{"compound": "CrIrRu5Ti", "space_group": "Amm2", "system": "at 16 GPa", "method": "WC", "density of states within about 0.2 eV of the Fermi level [states/eV per atom]": 0.982}
{"compound": "AlKTe2", "space_group": "C2", "method": "WC", "hole mass (harmonic mean over directions) [m_e]": 1.209}
{"compound": "CuNbSn", "space_group": "P63/mmc", "method": "r2SCAN", "formation energy [eV/atom]": 0.01}
{"compound": "Si4Ge3Sn", "space_group": "P3m1", "method": "MACE-MPA-0 (machine-learned potential)", "formation energy [eV/atom]": 0.07}
{"compound": "Ge5Sn3", "space_group": "P-4m2", "system": "-0.75% isotropic strain within the (110) plane", "method": "PET-MAD-S 1.6 (machine-learned potential)", "volume [Å³/atom]": 27.3}
{"compound": "B3Ta", "space_group": "C2/m", "method": "PET-OMat-S (machine-learned potential)", "bulk modulus [GPa]": 212}
{"compound": "CsKPdO2", "space_group": "C2/m", "method": "PBEsol", "volume [Å³/atom]": 18.0}
{"compound": "Pd2Co3In3", "space_group": "P-62m", "method": "r2SCAN", "formation energy [eV/atom]": 0.00}
{"compound": "ferroelectric lithium metaniobate", "space_group": "R3c", "system": "-2% isotropic strain within the (0001) plane", "method": "PET-OMat-S (machine-learned potential)", "volume [Å³/atom]": 10.8, "experiment": "unstrained LiNbO3 (R3c): volume 10.63 Å³/atom (293 K, diffraction)"}
{"compound": "Ge2SiSn5", "space_group": "Cm", "method": "PET-MAD-S 1.6 (machine-learned potential)", "formation energy [eV/atom]": 0.08}
{"compound": "Al5As4In2P3", "space_group": "R3m", "system": "-4.5% [0001] uniaxial strain, lateral dimensions fixed", "method": "r2SCAN", "mean distance to the nearest neighbour [Å]": 2.395, "shortest distance from Al to its first shell of neighbours [Å]": 2.304, "longest distance from Al to its first shell of neighbours [Å]": 2.443}
{"compound": "AsNSr2Zn", "space_group": "P21/m", "method": "PBEsol+D3(BJ)", "remark": "doubtful", "electron effective mass [m_e]": 0.13}
{"compound": "MgNi3B", "space_group": "Pm-3m", "method": "vdW-DF3-opt1", "volume [Å³/atom]": 11.2}
{"compound": "V2GeSi3", "space_group": "Amm2", "system": "on the lattice of W2GeSi3", "method": "PBEsol", "electron-phonon coupling constant λ": 0.259, "electrons' mean free path at 300 K [nm]": 9.196}
{"compound": "ClNa2O6Sc", "space_group": "R-3", "method": "rVV10", "bulk modulus [GPa]": 122}
{"compound": "Pt2YZn3", "space_group": "Cmmm", "method": "MACE-MPA-0 (machine-learned potential)", "volume [Å³/atom]": 17.4}